With DFT (LDA), we obtain for PbTe (Fm3̄m) a bulk modulus B0 of 49 GPa. When it is measured, the bulk modulus is 39.8 GPa.
Calculations on ordered Cd₀.₂₅Hg₀.₂₅Zn₀.₅S (P3m1) ((0001) biaxial strain, ε∥ = -3%, ε⊥ = 0) with Stillinger-Weber (force field) yield a total energy per atom referenced to zero strain of 23.89 meV per atom and an average of the two in-plane principal stresses (tension taken as positive) of -5.730 GPa.
With PET-OMat-S (machine-learned potential), we obtain for ordered Si₀.₃₇₅Ge₀.₆₂₅ (Pmm2) (biaxially strained by -1.5% in the (100) plane) a lowest q = 0 optical phonon frequency ν_opt (minus sign if imaginary) of 80.87 cm⁻¹.
Calculations on Pd2Ag7Cu3Sn4 (Pm) (-3.6% uniaxial strain along [001]) with DFT-PBEsol yield an a-axis lattice constant of 5.912 Å, a b lattice parameter of 4.615 Å, a cell length c of 9.732 Å, a density ρ of 10.21 g cm⁻³, an average nearest-neighbor distance ⟨dNN⟩ of 2.763 Å and a minimum distance from Pd to its nearest neighbors of 2.732 Å.
Calculations on Ge₂Re (C2/m) with PET-MAD-S 1.6 (machine-learned potential) yield a VRH shear modulus G of 83.92 GPa, a Young's modulus (Voigt–Reuss–Hill average) of 208.9 GPa, a ν (Hill average) of 0.245, a longitudinal sound speed in the polycrystalline material of 4.683 km/s, an isotropic aggregate VS of 2.723 km/s and an elastic Debye temperature θD of 355.4 K.
With PET-OMat-S (machine-learned potential), we obtain for Cu₃Mn (Pmmm) (remark: doubtful: it relaxed to a cell whose proportions differ from the given one's by over 8%) a V/N of 12.4 Å³/atom.
With PET-OMat-S (machine-learned potential), we obtain for BiFeO₆Sc₂ (R3) (biaxially strained by +4.5% in the (112̄0) plane) a total energy per atom referenced to zero strain of 30.76 meV per atom and an average of the two in-plane principal stresses (tension taken as positive) of 8.147 GPa.
With DFT-PBE, we obtain for a 2D slab of CrFeO₄ (uniaxially strained in-plane by +3%, normal to a shortest lattice vector, remaining dimensions unchanged) a near-Fermi-level density of states (DOS, window half-width ≈ 0.2 eV) of 0.989 states/eV per atom, an electron spin polarization in an energy window around EF of -22.29 %, a largest local magnetic moment (spin contribution) of 2.142 μ_B, a total energy per atom referenced to zero strain of 6.876 meV per atom and a uniaxial membrane stress (negative in compression) of 3.170 N/m.
With LDA (VWN), we obtain for Li3Ag3Sn2 (Pmm2) a near-Fermi-level density of states (DOS, window half-width ≈ 0.2 eV) of 0.252 states/eV per atom.
With hybrid DFT (HSE06), we obtain for Hg5Se4Te (Cm) (on the lattice of Cd5Se4Te) (remark: doubtful: the step to a band edge, which was taken from another method's bands, may not hold here) a computed VBM–CBM gap of 0.00 eV.
Calculations on beta-Ge3N4 (P63/m) (started as P63/m) with PBE0 yield a computed lowest direct bandgap of 3.981 eV.
Calculations on spinel CdS₄Y₂ (external pressure of 1 GPa) with r2SCAN+D3(BJ)-ATM yield a me* of 0.26 m0.
Calculations on a 2D slab of SSeSn with DFT (LDA) yield an average in-plane Young's modulus Y2D of 68.09 N/m.
Calculations on Mn₅Nb₅Si₆ (P31m) (external pressure of 2 GPa) with DFT-PBE yield a near-Fermi-level density of states (DOS, window half-width ≈ 0.4 eV) of 0.796 states/eV per atom, an electron spin polarization in an energy window around EF of -6.37 % and a largest local magnetic moment (spin contribution) of 2.594 μ_B.
Calculations on LaY (R3m) (external pressure of 4 GPa) with DFT (LDA) yield a density ρ of 6.671 g cm⁻³, an average nearest-neighbor distance ⟨dNN⟩ of 3.372 Å and a shortest interatomic distance involving Y of 3.349 Å.
With GFN1-xTB (tight binding), we obtain for Al₃As₄B (Amm2) (biaxially strained by -1.5% in the (100) plane) a total energy per atom referenced to zero strain of 4.146 meV per atom and an average of the two in-plane principal stresses (tension taken as positive) of -2.261 GPa.